{"compound": "tetragonal AuInGeS4", "space_group": "I-4", "method": "MACE-MPA-0+D3(BJ) (machine-learned potential)", "V/N [Å3/atom]": 23.5}
{"compound": "monoclinic NbWMo", "space_group": "C2/m", "system": "at 8 GPa", "method": "SevenNet-0 (machine-learned potential)", "V/N [Å3/atom]": 16.2}
{"compound": "monoclinic Ga5AlAs2Sb4", "space_group": "C2", "method": "LDA", "remark": "doubtful: the gap is so narrow that the bands may be crossed or inverted", "theoretical Eg^dir [eV]": 0.088}
{"compound": "monoclinic AgCd2GaSe4", "space_group": "Cm", "system": "+2% biaxial strain in the (010) plane", "method": "HSE06", "theoretical bandgap energy [eV]": 0.57, "experiment": "unstrained AgCd2GaSe4 (Pmn21): band gap 1.7 eV (293 K, optical absorption edge)"}
{"compound": "demicheleite-(Br) (BiSBr)", "space_group": "Pnma", "method": "rev-vdW-DF2", "average electron effective mass [m_e]": 0.38}
{"compound": "tetragonal Ti4ZnRh", "space_group": "P4/nmm", "system": "-0.75% uniaxial strain along [110]", "method": "PBEsol", "density of states N(E) averaged over approximately EF ± 0.4 eV [states/eV per atom]": 0.730, "strain-induced change in total energy [meV atom⁻¹]": 0.515, "uniaxial stress (+ tensile, − compressive) [GPa]": -1.125}
{"compound": "rhombohedral CdSnCl6", "space_group": "R-3", "method": "DD-r2SCANH", "theoretical Eg^dir [eV]": 4.362}
{"compound": "cubic CePt4In", "space_group": "F-43m", "system": "+1% biaxial strain in the (001) plane", "method": "PBEsol", "density of states N(E) averaged over approximately EF ± 0.2 eV [states/eV per atom]": 0.798, "strain-induced change in total energy [meV atom⁻¹]": 2.658, "mean in-plane normal stress in the tension-positive convention [GPa]": 2.291}